[PBE+D3(BJ)] Ga2SeTe (R3m), atomically thin sheet, 1 layer: cleavage energy E_cl = 0.31 J/m^2
[r²SCAN] zinc-blende CdTe (F-43m): calculated bandgap energy = 1.10 eV; vs lab value: band gap 1.56 eV (0 K)
[PBE+D3(BJ)] BiSb3Te6 (Cm), neutral Te vacancy (site 5 of 6), 30-atom cell: avg. 1NN radial relaxation around the defect (+ outward, − inward) = -0.147 Å, greatest distance moved by any host atom = 0.151 Å
[HSE06@PBE] CaLiP (10-10) surface (P-62m), 6.0 Å film: calculated minimum vertical band gap = 1.292 eV
[GGA-PBE] N2NbTa (Amm2), neutral tantalum vacancy (V_{Ta}), under +3% of biaxial strain in the (11-20) plane, 32-atom cell: avg. 1NN radial relaxation around the defect (+ outward, − inward) = 0.104 Å, greatest distance moved by any host atom = 0.147 Å
[GGA-PBEsol] Li3MnO2F2 (Cmmm), Pt substituting for Mn, 1 in 4: total magnetic moment per cell = 3.001 μ_B, maximum site-projected spin moment = 3.479 μ_B
[GGA-PBEsol] GeN8Si3Sn2 (Pm): mean interatomic distance between tin and its 4 nearest neighbouring atoms = 2.005 Å
[r²SCAN] rhombohedral tungsten(IV) sulfide, atomically thin sheet, 3 layers (remark: doubtful): ionisation energy = 5.27 eV; vs lab value: WS2 (R3m): ionisation energy 5.74 eV (film, 1 layer)
[PBE0@PBE] MgZnO2 (R3m): calculated bandgap energy = 4.07 eV; vs lab value: Mg0.5Zn0.5O (alloy): band gap 4.5 eV (film, metastable solid solution)
[r2SCAN+D4] Ba3N (P-31m), neutral nitrogen vacancy (V_{N}), 24-atom cell: electronic DOS in a window of about ±0.4 eV centered on the Fermi energy = 0.964 states/eV per atom
[GGA-PBE] CoAl6 (C2/m), (001) surface, 6.3 Å film: average nearest-neighbor distance ⟨d_NN⟩ = 2.634 Å, separation of the film's two opposite outermost atomic planes = 5.730 Å, minimum interatomic distance = 2.604 Å
[GGA-PBEsol] ilmenite nickel titanium trioxide (0001) surface (R-3), 9.0 Å film (remark: not the ground state): average nearest-neighbor distance ⟨d_NN⟩ = 1.869 Å, separation of the film's two opposite outermost atomic planes = 6.858 Å, minimum interatomic distance = 1.795 Å
[PW91] AlGa3O6 (R3), neutral gallium vacancy (V_{Ga}) (site 3 of 3), 40-atom cell: total magnetic moment per cell = 3 μ_B, maximum site-projected spin moment = 0.286 μ_B
[r2SCAN+rVV10] CHf3N3Ti (110) surface (P4mm), 4.5 Å film (remark: doubtful: it includes the strain energy of another functional's geometry): surface formation energy = 2.01 J/m^2
[GGA-PBEsol] 4H-gold (0001) surface, 16.7 Å film: E_vac − E_F = 5.38 eV; vs lab value: Au (phase not stated): work function 5.1 eV (measured in UHV)
[PET-OMat-S (machine-learned potential)] AlN4Sc2Y (Cmmm): formation enthalpy = -1.62 eV atom⁻¹
[GGA-PBEsol] CoNi2, film, in (0001) orientation,, about 12 Å thick ({111} on the underlying cubic axes), with Pt for the outermost Ni: E_vac − E_F = 5.30 eV
[GGA-PBEsol] sinoite (disilicon dinitride oxide), neutral silicon vacancy (V_{Si}), 30-atom cell: total magnetic moment per cell = 4.001 μ_B, maximum site-projected spin moment = 0.613 μ_B
[PBE+rVV10L] Al2AsP (P3m1), neutral arsenic vacancy (V_{As}), 36-atom cell (remark: doubtful): total magnetic moment per cell = 0.249 μ_B, maximum site-projected spin moment = 0.013 μ_B
[GGA-PBEsol] Au2PbPSb (Amm2): unit-cell parameter a = 11.93 Å, b = 3.520 Å, length of lattice vector c = 12.01 Å, D_calc = 9.933 g/cm3, average nearest-neighbor distance ⟨d_NN⟩ = 2.486 Å, average nearest-neighbor distance for lead atoms = 2.932 Å
[AM05] TaW2, film, in (001) orientation,, about 14 Å thick ({110} on the underlying cubic axes), with Re for the outermost W: calculated bandgap energy = 0.00 eV
[r2SCAN+rVV10] NiZnSn8 (C222): electronic DOS in a window of about ±0.2 eV centered on the Fermi energy = 0.459 states/eV per atom
[HSE06@PBE] 3C-carborundum (110) surface, 10.8 Å film, hydrogen-capped: CBM depth below vacuum = 2.92 eV
[HSE] GaN2Sc (10-10) surface (R-3m), 5.4 Å film: ionisation energy = 3.93 eV
[GGA-PBEsol] Au3PS3 (R3c), neutral phosphorus vacancy (V_{P}), 28-atom cell: avg. 1NN radial relaxation around the defect (+ outward, − inward) = -0.066 Å, greatest distance moved by any host atom = 0.497 Å
[GGA-PBEsol] elemental bismuth, film, in (0001) orientation,, about 8 Å thick, with In for the outermost Bi: electronic DOS in a window of about ±0.2 eV centered on the Fermi energy = 0.541 states/eV per atom
[AM05] NiPtSi2 (010) surface (Pmc21), 11.6 Å film (remark: doubtful: it includes the strain energy of another functional's geometry): surface formation energy = 2.42 J/m^2
[GGA-PBEsol] GeSiCSn (P3m1): mean atomic volume = 18.3 A^3/atom
[PET-OMAD-S (machine-learned potential)] Na3LiH8N4 (C2): Debye temperature from elastic wave velocities = 306.8 K
[GGA-PBEsol] Mo2S2SeTe, iron substitutional on molybdenum (Fe_{Mo}) (next to 3 S, 2 Se and 1 Te) in a sheet, 8.33% Fe (remark: doubtful): ionisation energy = 4.19 eV
[GGA-PBE] B1 vanadium(IV) carbide (001) surface, 8.3 Å film: calculated bandgap energy = 0.00 eV; vs lab value: bulk VC (NaCl type, Fm-3m): band gap 0 eV (a metal, no gap)
[HSE06@PBE] KNaTe (Pnma), (001) surface, 14.1 Å film: ionisation energy = 4.06 eV